{"compound": "rocksalt CV", "space_group": "Fm-3m", "method": "revPBE", "density of states at the Fermi level [states/eV per atom]": 0.585, "mean Fermi velocity [10⁵ m/s]": 4.562}
{"compound": "wurtzite InSb", "space_group": "P63mc", "method": "GGA-PBE", "lattice constant a [Å]": 4.661, "lattice constant c [Å]": 7.670, "density [g/cm³]": 5.444, "mean distance to the nearest neighbour [Å]": 2.859, "expt.": "InSb (F-43m): density 5.77 g/cm³ (300 K); InSb (P63mc): a = 4.571, c = 7.522 Å (nanostructure, X-ray diffraction)"}
{"compound": "C6Si5Sn", "space_group": "P3m1", "system": "biaxial ε∥ = +1.5%, (0001) plane", "method": "GGA-PBE", "lattice constant a [Å]": 3.224, "lattice constant c [Å]": 15.63, "density [g/cm³]": 3.909, "mean distance to the nearest neighbour [Å]": 1.912, "shortest distance from C to its first shell of neighbours [Å]": 1.861, "longest distance from C to its first shell of neighbours [Å]": 2.074}
{"compound": "B20 MnSi", "method": "GGA-PBEsol", "density of states within about 0.2 eV of the Fermi level [states/eV per atom]": 0.681, "spin polarisation near the Fermi level [%]": -36.89, "largest spin moment on one atom [μB]": 0.925, "expt.": "ordered moment 0.4 μB (cubic B20, for Mn, helimagnetic ordered state)"}